DFT-HSE06 predicts that Mg2HgC3N6 in #12 has a calculated band gap of 2.67 eV.
DFT-HSE06 gives hexagonal MoTe2 (+4.5% shear strain between [11-20] and [0001]) a calculated band gap of 1.16 eV. Experimentally, unstrained MoTe2 (2H (alpha), P63/mmc) has a band gap of 0.96 eV (77 K, scanning tunneling spectroscopy).
LDA+SOC gives Ne in Fm-3m a calculated band gap of 11.53 eV. Experiment gives Ne (Fm-3m) a band gap of 21.58 eV (at an unstated temperature, by optical transmission, on a film).
DFT-r2SCAN predicts that BaCu2P2 in I4/mmm (+1.2% biaxial strain in the (100) plane) has a calculated band gap of 0.00 eV.